First-principles data

formula; space group; method; remark; formation energy from the elements [eV per atom]; observed
Ti4Al2CN; #164; DFT (PBEsol); -; -1.0; -
nickeline (NiAs); -; DFT (PBEsol); -; -0.3; formation enthalpy = -72 kJ/mol (hexagonal, 298 K)
BaGe2; P-3m1; r2SCAN+D3(BJ); -; -0.6; -
Ta2NbCN2; #156; optB86b-vdW; -; -1.0; -
Ti2NbCN2; #156; DFT-LDA; doubtful: it includes the strain energy of another functional's geometry; -1.6; -
Ni2AgIn; #225; DFT (PBEsol); -; 0.0; -
CaCuO2; #123; revPBE; -; -1.6; -
LuRu2Sn; #225; DFT-LDA; -; -0.4; -
TaMo2Pt; #131; DFT (r2SCAN); -; -0.2; -
LiGaO2; #141; DFT (r2SCAN); -; -2.2; -
Al2NP; #166; DFT (r2SCAN); doubtful: it includes the strain energy of another functional's geometry; -0.5; -
V3Co; #223; BLYP; -; -0.2; -
rocksalt ZnO; #225; DFT-LDA; -; -1.6; ZnO (phase not stated): formation enthalpy = -1.82 eV/atom (fused)
B2 YIr; Pm-3m; DFT (PBEsol); -; -0.8; formation enthalpy = -132 kJ/mol (powder, direct synthesis calorimetry at 1473 K)
NbZrTi2N4; #123; TPSS; doubtful: it includes the strain energy of another functional's geometry; -1.5; -
TaRuRhCu; #99; DFT (r2SCAN); -; -0.3; -
HgZnS2; #156; PBE+D4; -; -0.5; -
TaTiRu2; #123; MACE-MPA-0 (machine-learned potential); -; -0.6; -
HfAlCN; #156; r2SCAN+D3(BJ)-ATM; -; -0.5; -
WMoN2; #187; r2SCAN+SOC; doubtful: it includes the strain energy of another functional's geometry; -0.4; -
Ta3TiC4; #123; PET-OMat-S (machine-learned potential); -; -0.7; -
NbWAlC; P63mc; DFT (PBE); -; -0.3; -
TaHfC2; #164; DFT (PBEsol); -; -0.4; -
K4BeP2; #166; PET-OMat-S (machine-learned potential); -; -0.4; -
YLu3Pt4Sb4; P-43m; DFT (PBEsol); -; -1.2; -
InAl2P2N; #156; DFT-LDA; -; -0.5; -
BeHgS2; #115; DFT (PBEsol); -; -0.6; -
SrPb3Te4; #221; SCAN; doubtful: it includes the strain energy of another functional's geometry; -0.8; -
LuTl3; #221; DFT (PBEsol); -; -0.2; -
ZrSiC2; #156; DFT (PBEsol); -; 0.0; -
TiAgGa2; P3m1; DFT (r2SCAN); -; 0.0; -
NbRu2Al; P4/mmm; DFT-LDA; -; -0.6; -